Simulation summary

Calculations on O1-NiO$_{2}$ ([11$\bar{2}$0], [0001] shear strain component = +4.5%) with HSE06+D3 yield a mean distance to the nearest neighbour of 1.846 Å, a shortest distance from O to its first shell of neighbours of 1.846 Å and a longest distance from O to its first shell of neighbours of 1.847 Å.
With SevenNet-l3i5 (machine-learned potential), we obtain for monoclinic BaBiO$_{3}$ (space group C2/m) (ε$_{biax}$ = -1% in the (001) plane) (remark: without LO-TO splitting) a highest zone-center phonon frequency of 471 cm-1. When unstrained BaBiO3 (monoclinic distorted perovskite, C2/m) is measured, the highest zone-centre phonon is 570 cm⁻¹ (Raman scattering).
Calculations on CaMgBiBr (space group R$\bar{3}$m) (using the CaMgBiI cell parameters) with PET-MAD-S 1.6+D3(BJ) (machine-learned potential) (remark: without LO-TO splitting) yield a highest zone-center phonon frequency of 236 cm-1.
Calculations on SrVF$_{6}$ (space group R$\bar{3}$m) (using the BaVF$_{6}$ cell parameters) with r2SCAN-L yield a largest spin moment on one atom of 0.945 μB.
With DFT (PBEsol), we obtain for B2 PdIn a bulk modulus of 137 GPa.
With HSE06 hybrid DFT, we obtain for Zr$_{6}$Ti$_{4}$CuAg (space group I4/mmm) a formation energy of 0.03 eV/atom.
With N12, we obtain for Ba$_{4}$TeSe$_{3}$ (space group R$\bar{3}$m) a mean electronic relative permittivity of 5.404, a long-wavelength refractive index (mean over directions) of 2.325 and a birefringence (extraordinary less ordinary index) of -0.007.
Calculations on BaSr3Mg2As4 (space group Cm) with mBEEF yield a formation energy of -1.19 eV/atom.
Calculations on MgLaPd$_{2}$Ge (space group I$\bar{4}$m2) with MACE-MPA-0 (machine-learned potential) (remark: without LO-TO splitting) yield a highest zone-center phonon frequency of 244 cm-1.
With DFT (PBEsol), we obtain for BaRu2AsP (space group I4mm) a volume of 20.0 Å³/atom.
Calculations on BaGeS$_{2}$ (space group Pm) with DFT (PBEsol) (remark: doubtful) yield a mean electronic relative permittivity of 8.703 and a long-wavelength refractive index (mean over directions) of 2.950.
With DFT (PBEsol), we obtain for BaAuZnGe$_{2}$ (space group I4mm) (remark: without LO-TO splitting) a highest zone-center phonon frequency of 177 cm-1.
With rVV10, we obtain for GeAs (space group C2/m) a density of states within about 0.4 eV of the Fermi level of 0.100 states/eV per atom.
With r2SCAN meta-GGA, we obtain for AuCuGa$_{2}$O$_{4}$ (space group P$\bar{6}$m2) (using the AgCuGa$_{2}$O$_{4}$ cell parameters) a mean distance to the nearest neighbour of 1.951 Å and a mean distance from the Au site to its 2 nearest neighbours of 2.101 Å.
Calculations on Ta3NbCr2 (space group P4/mmm) with MS-PBEl yield a volume of 15.6 Å³/atom.
Calculations on CsYHgBr6 (space group P312) (at 1 GPa) with DFT-LDA yield a volume of 34.2 Å³/atom.
With OFR2, we obtain for HfCuZn$_{4}$ (space group P6/mmm) a density of states within about 0.2 eV of the Fermi level of 0.392 states/eV per atom.
Calculations on In$_{4}$PAs$_{2}$Sb (space group P$\bar{4}$m2) with PET-OMAD-S (machine-learned potential) yield a volume of 29.0 Å³/atom.
Calculations on GeSb4Se7 (space group P-3m1) (+3% shear strain between [1-100] and [0001]) with HSE06 hybrid DFT yield a calculated smallest direct gap of 0.365 eV.
With PET-MAD-S 1.6 (machine-learned potential), we obtain for ScRhGa (space group P$\bar{6}$m2) a lowest optical phonon at the zone centre (negative if imaginary) of 108.7 cm⁻¹.
Calculations on Zr3AlC2 MAX phase (space group P63/mmc) with r2SCAN meta-GGA yield a resistivity from phonons at 300 K (in the basal plane) of 23.69 μΩ cm, a resistivity from phonons at 300 K (along c) of 129.5 μΩ cm, an electron-phonon coupling constant λ of 0.398 and an electrons' mean free path at 300 K of 8.185 nm.
Calculations on CaBiBO$_{4}$ (space group C2/m) with r2SCAN meta-GGA yield a volume of 13.5 Å³/atom.
With HSE06+D3(BJ), we obtain for Y$_{2}$GeBr$_{2}$ (space group C2/m) a volume of 27.7 Å³/atom.
With DFT (PBEsol), we obtain for CaLa2Te3 (space group P-3m1) a volume of 32.1 Å³/atom.
Calculations on LiVTe$_{2}$ (space group P6$_{3}$/mmc) (ε$_{biax}$ = -1% in the (0001) plane) with r2SCAN meta-GGA yield a calculated smallest direct gap of 0.521 eV.
With HSE06 hybrid DFT, we obtain for CdHgS$_{2}$ (space group P$\bar{4}$m2) a calculated band gap of 1.05 eV.
With MACE-MPA-0 (machine-learned potential), we obtain for ThCr2Si2-type SrCo$_{2}$Si$_{2}$ (ε$_{biax}$ = +1% in the (001) plane) an energy relative to the unstrained cell of 1.340 meV/atom and a mean in-plane stress, positive in tension of 1.326 GPa.
With DFT (PBEsol), we obtain for ThTeF$_{2}$ (space group Pmmn) (uniaxial strain ∥ [001]: -2.4%, transverse dimensions constant) an energy relative to the unstrained cell of 4.554 meV/atom and a uniaxial stress, positive in tension of -3.270 GPa.
With v2-sregTM, we obtain for MnIn$_{2}$ (space group P4/mmm) a net magnetic moment of 1.01 μB/atom.
With r2SCAN meta-GGA, we obtain for BeZn$_{5}$Te$_{6}$ (space group P3m1) a static dielectric constant of 10.0.
With SevenNet-l3i5 (machine-learned potential), we obtain for CsIF$_{6}$ (space group R$\bar{3}$m) a bulk modulus of 15 GPa.
Calculations on MgPt$_{2}$Ga (space group P4/mmm) with DFT (PBEsol) yield a lattice constant a of 4.040 Å, a lattice constant c of 3.623 Å, a density of 13.60 g/cm³ and a mean distance to the nearest neighbour of 2.713 Å.